Crystal; Symmetry; System; Theory; Cell volume per atom [A^3/atom]; experiment
Cs2PdF6; P-3m1; -; PET-MAD-S 1.6 (machine-learned potential); 18; Cs2PdF6 (Fm-3m): volume = 20.25 Å³/atom (diffraction)
ScGaAlN3; Imm2; -1.5% uniaxial strain along [010]; r²SCAN; 10; -
strontium lutetium oxide SrLu2O4; Fd-3m, cubic; -; SOGGA; 16; -
Ca2MgPd2 intermetallic; Immm, orthorhombic; under biaxial strain of +1.6% in the (001) plane; GGA-PBEsol; 22; -
NaInSi; P4/nmm; -; LDA; 23; -
OsRbCsO2F4; Cm, monoclinic; under biaxial strain of -1.5% in the (001) plane; GGA-PBEsol; 17; -
Ta4NbW intermetallic; C2/m, monoclinic; under biaxial strain of +1.6% in the (010) plane; GGA-PBEsol; 17; -
PbSi5C6; P31m; -; GGA-PBEsol; 11; -